HSE06 + SOC run on anhydrite II (anhydrous calcium sulfate), conduction electrons finished: Seebeck coefficient at 900 K (doping 1e+18 per cm³) = -553 μV/K, Seebeck coefficient at 900 K (doping 1e+19 per cm³) = -356 μV/K, Seebeck coefficient at 900 K (doping 1e+20 per cm³) = -172 μV/K
r2SCAN+rVV10 run on HgCd3Te4 (I-42m) finished: vibrational free energy (50 K) = 15 meV/atom, vibrational free energy (100 K) = 6 meV/atom, vibrational free energy (200 K) = -28 meV/atom, vibrational free energy (298 K) = -73 meV/atom, vibrational free energy (600 K) = -258 meV/atom, vibrational free energy (1000 K) = -562 meV/atom
r2SCAN + SOC run on monoclinic AuScSnTe3 (P21/m) (remark: The undoped crystal's own electrons and holes change the coefficient by 10 μV/K or more up to 10¹⁹ per cm³ at 600 K and up to 10²⁰ at 900 K, and the second set's often at heavier doping and lower temperature too. Those values hang on the gap, and on giving electrons and holes the same relaxation time. r2SCAN usually makes a gap too narrow. HSE06 gives these bands a gap of 0.54 eV) finished: undoped Seebeck coefficient (third, 300 K) = 303 μV/K, undoped Seebeck coefficient (third, 600 K) = 79 μV/K, undoped Seebeck coefficient (third, 900 K) = 14 μV/K
r2SCAN+rVV10 run on tetragonal CuIn4AlSe8 (P-42m), temp. 300 K finished: median free path (heat carriers) = 59 nm, median speed (heat carriers) = 1.7 km/s, median lifetime (heat carriers) = 34 ps
r2SCAN meta-GGA run on cubic VPt3 (Pm-3m) finished: highest phonon frequency = 252 cm-1, mean phonon frequency = 143 cm-1, Debye temperature of the mean phonon frequency = 274 K, widest phonon gap = 0 cm-1, zero point energy = 26.6 meV/atom, isochoric specific heat at 298 K = 0.150 J/(g K)
r2SCAN meta-GGA run on rhombohedral Cu3TaSe3S (R3m) finished: isochoric specific heat at 298 K = 0.292 J/(g K)
r2SCAN meta-GGA run on cubic Sr6TiO8 (Fm-3m) finished: electronic permittivity = 3.58, ionic permittivity = 17.2, refractive index = 1.89, birefringence = 0.000, reflectance below the gap = 0.095, electronic polarisability = 27.8 Å³ per formula unit
r2SCAN+U run on orthorhombic Al4VO7 (Cmcm) finished: formation energy = -3.1 eV per atom
r2SCAN+rVV10 and HSE06 run on Au3F8 (P21/c) finished: electronic permittivity = 3.12, ionic permittivity = 1.61, refractive index = 1.77, birefringence = 0.333, reflectance below the gap = 0.077, electronic polarisability = 15.2 Å³ per formula unit
r2SCAN+U run on rhombohedral ZnMnSn2O6 (R3), temp. 600 K finished: frequency below which heat is carried in 100 nm grains (50%) = 73 cm-1, frequency below which heat is carried in 100 nm grains (90%) = 214 cm-1
r2SCAN+rVV10 run on tetragonal Ag2HgI4 (silver tetraiodomercurate(II)) (I-4) finished: volume = 36 Å³ per atom; vs measured: volume 36.01 Å³/atom (diffraction)
r2SCAN meta-GGA run on triclinic YZr5O12 (P1) finished: rms displacement at 298 K (Y, a) = 0.066 Å, rms displacement at 298 K (Y, b) = 0.063 Å, rms displacement at 298 K (Y, c) = 0.067 Å, rms displacement at 298 K (Zr, a) = 0.061 Å, rms displacement at 298 K (Zr, b) = 0.061 Å, rms displacement at 298 K (Zr, c) = 0.062 Å
r2SCAN meta-GGA run on Nb (columbium) finished: highest phonon frequency = 218 cm-1, mean phonon frequency = 141 cm-1, Debye temperature of the mean phonon frequency = 270 K, widest phonon gap = 0 cm-1, zero point energy = 26.2 meV/atom, isochoric specific heat at 298 K = 0.258 J/(g K); vs measured: Debye temperature 275 K (low-temperature value)
r2SCAN and r2SCAN+rVV10 run on orthorhombic NH4Al(CO3)(OH)2 (ammonium aluminium carbonate hydroxide) (Pnma) finished: electronic permittivity = 2.46, ionic permittivity = 3.11, refractive index = 1.57, birefringence = 0.131, reflectance below the gap = 0.049, electronic polarisability = 8.58 Å³ per formula unit
r2SCAN meta-GGA run on Ba3Al2N4 (Pnna) finished: vibrational free energy (50 K) = 58 meV/atom, vibrational free energy (100 K) = 55 meV/atom, vibrational free energy (200 K) = 41 meV/atom, vibrational free energy (298 K) = 19 meV/atom, vibrational free energy (600 K) = -86 meV/atom, vibrational free energy (1000 K) = -281 meV/atom
r2SCAN meta-GGA run on cubic Er6Cu16Al7 (Fm-3m) (remark: without LO-TO splitting) finished: highest zone-center phonon = 339 cm⁻¹
r2SCAN+rVV10 run on CsGdMnSe3 (Cmcm), at 600 K finished: median free path (heat carriers) = 5.7 nm, median speed (heat carriers) = 1.5 km/s, median lifetime (heat carriers) = 4.2 ps
r2SCAN meta-GGA run on tetragonal SrMgGe (P4/nmm), temp. 600 K finished: median free path (heat carriers) = 9.1 nm, median speed (heat carriers) = 2.3 km/s, median lifetime (heat carriers) = 4.0 ps
r2SCAN + SOC run on monoclinic SnNS (P21/c), conduction electrons finished: Seebeck coefficient at 900 K (doping 1e+18 per cm³) = -672 μV/K, Seebeck coefficient at 900 K (doping 1e+19 per cm³) = -475 μV/K, Seebeck coefficient at 900 K (doping 1e+20 per cm³) = -283 μV/K, Seebeck coefficient at 900 K (doping 1e+21 per cm³) = -126 μV/K
r2SCAN meta-GGA run on SrNb4O6 (P4/mmm) finished: mean phonon frequency = 316 cm-1, Debye temperature of the mean phonon frequency = 606 K, widest phonon gap = 66 cm-1, zero point energy = 58.8 meV/atom, isochoric specific heat at 298 K = 0.397 J/(g K)
r2SCAN+U run on TlMnF4 (C2/c) finished: nearest neighbours (Mn–F) = 1.84 Å, nearest neighbours (Tl–F) = 2.65 Å
r2SCAN meta-GGA run on orthorhombic BaAu2GeS4 (C2221), temp. 600 K finished: median speed (heat carriers along the worst direction) = 0.82 km/s, median lifetime (heat carriers along the worst direction) = 5.4 ps
HSE06 hybrid DFT run on orthorhombic Cr2SnTeO8 (Cmmm) finished: electronic permittivity = 4.40, refractive index = 2.10, birefringence = 0.176, reflectance below the gap = 0.126, electronic polarisability = 16.5 Å³ per formula unit
r2SCAN+U run on rhombohedral TiVO3 (R-3), temp. 600 K finished: median free path (heat carriers) = 24 nm, median speed (heat carriers) = 4.1 km/s, median lifetime (heat carriers) = 4.7 ps
HSE06 + SOC run on orthorhombic Sr5CaAl2O8F2 (Fmm2), holes finished: Seebeck coefficient at 300 K (doping 1e+18 per cm³) = 662 μV/K, Seebeck coefficient at 300 K (doping 1e+19 per cm³) = 464 μV/K, Seebeck coefficient at 300 K (doping 1e+20 per cm³) = 273 μV/K, Seebeck coefficient at 300 K (doping 1e+21 per cm³) = 104 μV/K
r2SCAN meta-GGA run on cubic CaY2O4 (Fd-3m), temp. 600 K finished: frequency below which heat is carried (50%) = 60 cm-1, frequency below which heat is carried (90%) = 153 cm-1
r2SCAN+U run on triclinic CoRhF6 (P-1) finished: percent change of axes for 1 percent of volume (a) = 0.48, percent change of axes for 1 percent of volume (b) = 0.50, percent change of axes for 1 percent of volume (c) = 0.18
r2SCAN meta-GGA run on monoclinic Be2Ge2AsP3 (C2) (remark: signs depend on the cell's orientation) finished: piezoelectric stress coefficient (e34) = 0.11 C/m², piezoelectric stress coefficient (e36) = 0.09 C/m²
r2SCAN+rVV10 and r2SCAN run on rhombohedral AgBi2SbS6 (R3) finished: elastic constant (C11) = 87.5 GPa, elastic constant (C12) = 65.0 GPa, elastic constant (C13) = 30.4 GPa, elastic constant (C33) = 42.9 GPa, elastic constant (C44) = 14.3 GPa, elastic constant (C14) = -0.4 GPa
r2SCAN+rVV10 and r2SCAN run on Ba4O3 (P-43m) finished: mean electronic permittivity = 17.45
r2SCAN meta-GGA run on ullmannite-type IrSbSe, temp. 600 K finished: median free path (heat carriers) = 64 nm, median speed (heat carriers) = 2.6 km/s, median lifetime (heat carriers) = 18 ps
HSE06 + SOC run on BaSrZn2O2Te2 (P3m1), holes finished: highest power factor over relaxation time (300 K) = 5.4 ×10¹⁰ W/(m K² s), highest power factor over relaxation time (600 K) = 12 ×10¹⁰ W/(m K² s), highest power factor over relaxation time (900 K) = 18 ×10¹⁰ W/(m K² s)